* KCuSe in P6_3/mmc: HSE06 hybrid DFT calculated minimum vertical gap between the valence and conduction bands 1.30 eV, density 4.08 g/cm3, decomposition energy ΔE_d (compound minus competing phases) -24 meV atom⁻¹
* Cs2TeI4Br2 in I4/mmm: HSE06 hybrid DFT calculated minimum vertical gap between the valence and conduction bands 2.29 eV
* CuGe4P3 in Pc: HSE06 hybrid DFT calculated minimum vertical gap between the valence and conduction bands 0.60 eV
* Pb2Ni3O8 in C2/m: r²SCAN+U calculated minimum vertical gap between the valence and conduction bands 1.41 eV
* MnI2 in Pna21: r²SCAN+U+rVV10 calculated minimum vertical gap between the valence and conduction bands 3.49 eV [measured: MnI2 (P-3m1): band gap = 4.4 eV (film, 1 layer, scanning tunnelling microscopy and spectroscopy)]
* K2WCl6 (dipotassium hexachlorotungstate) in C2/m: r²SCAN+U calculated minimum vertical gap between the valence and conduction bands 1.85 eV
* KLuPo2 in P6_3/mmc: HSE06 hybrid DFT calculated minimum vertical gap between the valence and conduction bands 2.13 eV
* ordered Cs0.5Rb0.5AuI3 in I-4m2: HSE06 hybrid DFT calculated minimum vertical gap between the valence and conduction bands 0.75 eV
* CdMnS2 in R3m: HSE06 hybrid DFT calculated minimum vertical gap between the valence and conduction bands 2.66 eV, density 4.03 g/cm3
* Sr2NiSeO6 in Fm-3m: r2SCAN meta-GGA calculated minimum vertical gap between the valence and conduction bands 1.34 eV
* NaCl-type magnesium polonide: HSEsol calculated minimum vertical gap between the valence and conduction bands 1.30 eV, density 6.90 g/cm3, decomposition energy ΔE_d (compound minus competing phases) 23 meV atom⁻¹ [measured: MgPo (NiAs type, P63/mmc): density = 6.7 g/cm³ (calculated from lattice parameters)]
* ordered Hf0.75Ti0.25O2 in Fmm2: r²SCANh calculated minimum vertical gap between the valence and conduction bands 4.99 eV, density 9.09 g/cm3, decomposition energy ΔE_d (compound minus competing phases) 36 meV atom⁻¹
* RbInO2 in R-3m: HSE06 hybrid DFT calculated minimum vertical gap between the valence and conduction bands 3.82 eV, density 6.23 g/cm3, decomposition energy ΔE_d (compound minus competing phases) -27 meV atom⁻¹
* LaSeCl in P6_3/mmc: HSEsol calculated minimum vertical gap between the valence and conduction bands 2.36 eV, density 5.79 g/cm3, decomposition energy ΔE_d (compound minus competing phases) 209 meV atom⁻¹
* CaCO3 (calcium carbonate) in P2_13: HSE06 hybrid DFT calculated minimum vertical gap between the valence and conduction bands 6.99 eV
* K3PdO3 in P-1: r2SCAN meta-GGA calculated minimum vertical gap between the valence and conduction bands 0.36 eV
* PbGeS3 in P2_1/c: HSE06 hybrid DFT calculated minimum vertical gap between the valence and conduction bands 2.88 eV [measured: band gap = 2.4 eV (monoclinic)]
* Li7Ge2O6F3 in Cmc2_1: r²SCANh calculated minimum vertical gap between the valence and conduction bands 5.81 eV, density 3.13 g/cm3, decomposition energy ΔE_d (compound minus competing phases) 16 meV atom⁻¹
* Ba2BiF in R-3m: r2SCAN meta-GGA calculated minimum vertical gap between the valence and conduction bands 1.28 eV
* Sn3Ge2O10 in P21/c: r2SCAN meta-GGA calculated minimum vertical gap between the valence and conduction bands 2.12 eV
* Li2Fe3SbO8 in Cm: HSE06 hybrid DFT calculated minimum vertical gap between the valence and conduction bands 3.04 eV, density 4.81 g/cm3, decomposition energy ΔE_d (compound minus competing phases) 73 meV atom⁻¹
* Rb2SrSnTe4 in I-42m: HSE06 hybrid DFT calculated minimum vertical gap between the valence and conduction bands 1.87 eV
* CsAl2F7 in P2/m: r²SCAN0 calculated minimum vertical gap between the valence and conduction bands 10.72 eV, density 3.62 g/cm3, decomposition energy ΔE_d (compound minus competing phases) 39 meV atom⁻¹
* RbCeSe2 in R-3m: r²SCAN+rVV10 calculated minimum vertical gap between the valence and conduction bands 0.99 eV